Computed values

We ran DFT-PBE on Al5N3As2 in I-4m2 and found that its theoretical bandgap energy is 0.00 eV.
We ran DFT-PBEsol on Ni<sub>4</sub>AgCuBi<sub>2</sub> in Pm, no. 6 and found that its formation energy is 0.17 eV atom⁻¹.
We ran optB88-vdW on a freestanding sheet of GeSb<sub>2</sub>SeTe<sub>3</sub> (biaxially strained in plane by +4%) and found that its elastic strain energy is 22.00 meV/atom and its mean normal membrane stress (tension positive) is 3.588 N/m.
We ran PET-OMat-S (machine-learned potential) on rutile tin dioxide (-3% uniaxial deformation along [001]) and found that its elastic strain energy is 10.66 meV/atom and its uniaxial stress (tension positive) is -9.087 GPa.
In the lab, H2CdO2 (P-3m1) shows a formation enthalpy of -560.7 kJ/mol (298 K, precipitate). When H2CdO2 in P3m1 is calculated with r2SCAN+D4, the formation energy is -0.99 eV atom⁻¹.
We ran PET-MAD-S 1.6 (machine-learned potential) on Ga<sub>2</sub>Al<sub>2</sub>NP<sub>3</sub> in Pm, no. 6 and found that its longitudinal sound velocity v<sub>l</sub> (polycrystalline) is 7.156 km s⁻¹, its isotropic aggregate V<sub>S</sub> is 4.177 km s⁻¹ and its θ<sub>D</sub> from the mean sound velocity is 531.1 K.
We ran DFT (LDA) on TiMoTe4 in P-6m2 (-1.2% biaxial strain in the (0001) plane) and found that its theoretical bandgap energy is 0.00 eV.
When Li3SbNi2O6 (C2/m) is measured, the ordered moment is 1.62 μB (for Ni, low-temperature neutron powder diffraction). When Li<sub>3</sub>SbNi<sub>2</sub>O<sub>6</sub> in C2/c, no. 15 is calculated with DFT-PBEsol, the maximum atom-resolved spin moment is 1.552 μ_B.
When MoRuN in I-4m2 (at 4 GPa) is calculated with DFT-r2SCAN, the DOS within ~0.2 eV of E<sub>F</sub> is 0.781 states/eV per atom.
When Co<sub>5</sub>CdO<sub>8</sub> in F-43m, no. 216 is calculated with DFT-r2SCAN, the maximum atom-resolved spin moment is 2.590 μ_B.
We ran SevenNet-l3i5 (machine-learned potential) on Sr2SeSO2 in No. 160 and found that its formation energy is -1.68 eV atom⁻¹.
When SnGe2O6 in C222 (on the lattice of TiGe2O6) is calculated with r2SCAN+rVV10, the theoretical bandgap energy is 3.42 eV.
We ran optB88-vdW on a freestanding sheet of Ga<sub>6</sub>TeSe<sub>2</sub>S<sub>3</sub> (uniaxial strain of +1.6% parallel to the shortest primitive vector) (remark: doubtful) and found that its ionization potential (IP) is 5.99 eV.
In the lab, LaGa2 (P6/mmm) shows a volume of 23.79 Å³/atom (diffraction). When LaGa2 in P6/mmm is calculated with DFT-PBEsol, the cell volume per atom is 23.1 Å3/atom.
When NbTaB<sub>2</sub> in P4/mmm, no. 123 is calculated with PET-MAD-S 1.6 (machine-learned potential), the formation energy is -0.69 eV atom⁻¹.
When SnGeS<sub>2</sub> in Pmc2<sub>1</sub>, no. 26 is calculated with r2SCAN+rVV10 (remark: doubtful: it includes the strain energy of another functional's geometry), the formation energy is -0.43 eV atom⁻¹.
We ran DFT-PBEsol on BaLiTeF in P4/nmm, no. 129 and found that its cell volume per atom is 23.8 Å3/atom.
We ran DFT (LDA) on As<sub>4</sub>SeS in Pc, no. 7 (remark: doubtful) and found that its DOS within ~0.4 eV of E<sub>F</sub> is 0.349 states/eV per atom.
We ran AM05 on a freestanding sheet of V<sub>2</sub>S<sub>3</sub>Se and found that its net spin moment is 0.22 Bohr magnetons per atom.
Experiment gives MgS (Fm-3m) at ambient pressure a volume of 17.61 Å³/atom (diffraction). When magnesium sulfide in P6<sub>3</sub>mc, no. 186 (pressure: 3 GPa) is calculated with DFT-PBE, the cell volume per atom is 22.5 Å3/atom.
We ran rev-vdW-DF2 on TaWSe<sub>4</sub> in P-6m2, no. 187 (under biaxial strain of +0.5% in the (0001) plane) and found that its cell volume per atom is 21.5 Å3/atom.
We ran HSE06@PBE on cubic BaCl2 in Fm-3m (-1.5% uniaxial strain along [001]) and found that its theoretical bandgap energy is 6.69 eV.
When SnSi<sub>7</sub> in R3m, no. 160 (+2% biaxial strain in (0001), no Poisson relaxation) is calculated with PET-OMAD-S (machine-learned potential), the elastic strain energy is 9.830 meV/atom and the average in-plane stress (tensile positive) is 3.486 GPa.
When Ca<sub>3</sub>BeF<sub>8</sub> in Cmmm, no. 65 is calculated with DFT-PBE, the effective mass of electrons is 0.64 mₑ.